Calculated properties

crystal, symmetry, method, enthalpy of formation [eV per atom], observed
rock-salt BrRb, Fm-3m, r2SCAN meta-GGA, -1.99, "formation enthalpy = -389.2 kJ/mol (298 K, thermochemical table)"
NaNd3Te4, P63/mmc, r2SCAN+rVV10, -1.62, -
NbMoS4, P-6m2, rev-vdW-DF2, -1.03, -
CuGaHg2Se4, I-4, r2SCAN+rVV10, -0.40, -
F6Ga2Zr, P-3m1, r2SCAN+rVV10, -2.96, -
Co2HfPa, I4/mmm, r2SCAN meta-GGA, -0.07, -
RuPt3, P4/mmm, r2SCAN meta-GGA, -0.02, -
CdSe4Zn3, P-43m, r2SCAN meta-GGA, -0.81, -